DFT results

formula & space group & case & functional & remark & average volume per atom [Å³/atom] & measured \\
\hline
MgHgZnSe$_{3}$ & P6$_{3}$mc & at 6 GPa & PBEsol & - & 23.5 & - \\
Cr$_{3}$WTi$_{2}$C$_{6}$ & C2/m & - & PET-OMat-S (machine-learned potential) & - & 9.5 & - \\
NiZn$_{2}$In & P6$_{3}$/mmc & - & r2SCAN & - & 15.5 & - \\
NiAu$_{3}$ & I4/mmm & - & r2SCAN & - & 15.8 & - \\
LaFe$_{2}$Si & P6$_{3}$/mmc & - & PBEsol & - & 17.8 & - \\
ZrS2O8 & C2/m & - & LDA & doubtful: it relaxed to a cell whose proportions differ from the given one's by over 8% & 11.0 & ZrS2O8 (Pnma): volume = 11.60 Å³/atom (diffraction) \\
RbAg$_{2}$AuS$_{2}$ & C2/c & - & HSE06 & - & 30.9 & - \\
C4H5N3O2 & P1 & - & HSE06+D3 & - & 9.6 & volume = 9.69 Å³/atom (105 K, diffraction) \\
ZnSbAs & P3m1 & - & PET-OMAD-S (machine-learned potential) & - & 21.1 & - \\
CH$_{2}$P$_{4}$ & P1 & - & rev-vdW-DF2 & - & 18.3 & - \\
AuCu2Li & I-4m2 & +2.4% biaxial strain in the (110) plane & PBEsol & - & 13.6 & - \\
ordered IrNiGe$_{1.5}$Si$_{0.5}$ & Pm & - & LDA & - & 13.9 & - \\